First-principles data

r²SCAN+rVV10 predicts that Fe$_2$CoS$_6$ (P-1) has a largest atomic magnetic moment of 1.03 Bohr magnetons, a J$_s$ of 0.09 T, a magnitude of the spin polarization at the Fermi level of 100 % and a min(E$_{non}$-FM) − E$_{FM}$ of 22.7 meV per magnetic atom.
r²SCAN+rVV10 predicts that Mg2CrRuO6 (P-31c) has a largest atomic magnetic moment of 2.15 Bohr magnetons, a J$_s$ of 0.00 T and a min(E$_{non}$-FM) − E$_{FM}$ of -139 meV per magnetic atom.
r²SCAN+U+rVV10 gives TcCoCl$_6$ (R3) a ρ of 3.33 g/cm³ and an energy above the convex hull of competing phases of -24 meV per atom.
Experimentally, FeCl2 (lawrencite, R-3m) has a refractive index of 1.567 (at 589 nm). PBEsol+U, of the electrons alone, at long wavelengths gives FeCl2 (C2/m) (remark: relaxed again into space group R-3m) a refr. index of 1.847 and a birefringence δ of 0.295.
GGA-PBE gives AuIrF7 (C2/c) a ρ of 4.31 g/cm³, an energy above the convex hull of competing phases of 33 meV per atom, an atomisation energy per atom of 3.34 eV/atom and a N(E$_F$) of 0.62 per eV per atom.
PBEsol+DMFT at 600 K predicts that MgMnCl4 (P2/m) (double counting: following, kelvin: 600) has a magnetic-ion share of the DMFT DOS at the gap edge where that share is smaller (0 if gapless or if a wide band sets the gap) of 54 % and an average long-lived magnetic moment of the Mn atoms from DMFT of 4.9 Bohr magnetons.
r²SCAN linear response, Monte Carlo gives Pd$_2$MgRb$_3$F$_9$ (P4/mmm) a Néel temperature from linear-response theory of 543 K.
DD-r²SCANH with spin-orbit coupling predicts that CaSr$_2$F$_6$ (P3$_1$12) has an offset of the lowest direct gap above the band gap computed with DD-r²SCANH of 0.10 eV.
r²SCAN gives NiNbGe (Pnma) a G-modulus of 78 GPa and a Young modulus of 208 GPa.
GGA-PBE predicts that IrMnP (Pnma) has a calculated band gap of 0.00 eV.
When NbSeBr3 (P2/c) is measured, the volume is 28.31 Å³/atom (293 K, diffraction). r²SCAN+D4 predicts that NbSeBr$_3$ (P2/c) has a mean atomic volume of 29.1 Å³ per atom.
r²SCAN+rVV10 gives Li$_2$CsBr$_3$ (Cmcm) an E$_{form}$ of -1.83 eV/atom.
r²SCAN+rVV10 gives BaRaTe$_4$ (I422) a mean atomic volume of 40.0 Å³ per atom.
As measured, NaAlSe2 (C2/c) has a volume of 24.88 Å³/atom (diffraction). HSEsol gives NaAlSe2 (I4/mcm) a mean atomic volume of 22.3 Å³ per atom.
r²SCAN predicts that antimony selenoiodide (SbSeI) (F-43m) has a net magnetization of 0.00 μB per atom.
r²SCAN gives Rh$_3$Nb (Pm-3m) a calculated band gap of 0.00 eV.
HSE gives CsKCuP (Ama2) a calculated band gap of 1.87 eV.
GGA-PBE predicts that Be$_2$W (P6/mmm) has a mean atomic volume of 10.3 Å³ per atom.
a test of r²SCAN+rVV10's magnetic order (no splitting calculated) predicts that MnCuBr$_4$ (P-42c) has a mean AM spin splitting at the HSE06 level of 0.000 eV.
In experiments on SiO2 (P42/mnm), the optical gap is 8.75 eV (single crystal, 290 K, optical absorption threshold). G0W0 from r²SCAN predicts that α-cristobalite silicon dioxide (P4$_1$2$_1$2) has a minimum direct band gap E$_g$ (G0W0 on r2SCAN) of 9.60 eV and an offset of the smallest direct gap above the band gap in G0W0 starting from r2SCAN of 0.00 eV.
r²SCAN gives N3I (P21/m) a mean atomic volume of 23.3 Å³ per atom.
HSE predicts that LiNaSiF$_6$ (P312) has a net magnetization of 0.00 μB per atom.
r²SCAN gives PtRbCsAs$_2$ (Cmcm) an E$_{form}$ of -0.65 eV/atom.
r²SCAN+rVV10 predicts that KMnO2 (Pmn2_1) has a ρ of 4.00 g/cm³ and an atomisation energy per atom of 4.55 eV/atom.
r²SCAN+U gives V$_3$SnLi$_2$O$_8$ (Cc) a mean atomic volume of 10.3 Å³ per atom.
r²SCAN gives ordered Ba$_{0.5}$Sr$_{0.5}$ZrO$_3$ (Cmcm) a ρ of 5.80 g/cm³, an energy above the convex hull of competing phases of 14 meV per atom and an atomisation energy per atom of 6.81 eV/atom.
r²SCAN gives orthorhombic perovskite calcium manganate a ρ of 4.64 g/cm³, an energy above the convex hull of competing phases of 4 meV per atom and an atomisation energy per atom of 5.39 eV/atom.
r²SCAN+rVV10 gives ordered Cs$_{0.5}$Li$_{0.5}$BeAs (P-3m1) an E$_{form}$ of -0.52 eV/atom.
r²SCAN predicts that K4Mn3NiP4 (P-42m) (remark: the magnetic order is undecided) has a net magnetization of 0.25 μB per atom.
GGA-PBE gives Gd2ZnS4 (P21) a calculated minimum direct band gap of 1.37 eV.
r²SCAN predicts that Os$_2$Re$_7$B$_3$ (P-6m2) has an E$_{form}$ of -0.19 eV/atom.
r²SCAN+U predicts that Fe$_5$NaO$_8$ (R3m) has a ρ of 4.65 g/cm³ and an energy above the convex hull of competing phases of 36 meV per atom.